Simulation summary

In experiments on unstrained SnS (Pnma), the volume is 24.54 Å³/atom (diffraction). PET-OMAD-S (machine-learned potential) predicts that α-tin monosulfide (-2% biaxial strain in the (100) plane) (remark: doubtful: it relaxed to a cell whose proportions differ from the given one's by over 8%) has an average volume per atom of 23 Å^3/atom.

DFT (r2SCAN) gives Cd3Zn2SeSTe3 (Cm) an average volume per atom of 29 Å^3/atom.

DFT (r2SCAN) predicts that Hf₃CO₂ (Immm) (+2% biaxial strain in the (001) plane) has an average volume per atom of 12 Å^3/atom.

optB88-vdW gives ordered PtSi₀.₅Ge₁.₅ (P3m1) an average volume per atom of 22 Å^3/atom.